ordered Si₀.₅Ge₀.₅ (Pmma, No. 51) | PBE (remark: without LO-TO splitting) | highest zone-center phonon frequency: 467 cm-1; vs experiment: Si0.5Ge0.5 (diamond-type random alloy, Fd-3m): highest zone-centre phonon = 490 cm⁻¹ (film, 300 K, Raman scattering)
thortveitite-type magnesium pyroarsenate | PBEsol (remark: without LO-TO splitting) | highest zone-center phonon frequency: 972 cm-1; vs experiment: highest zone-centre phonon = 1006 cm⁻¹ (powder, highest infrared absorption maximum)
TiTaSi (Ima2) | MACE-MPA-0 (machine-learned potential) (remark: without LO-TO splitting) | highest zone-center phonon frequency: 343 cm-1
CsCl-type ruthenium monosilicide, -4.5% uniaxial deformation along [001] | PET-MAD-S 1.6 (machine-learned potential) (remark: without LO-TO splitting) | highest zone-center phonon frequency: 270 cm-1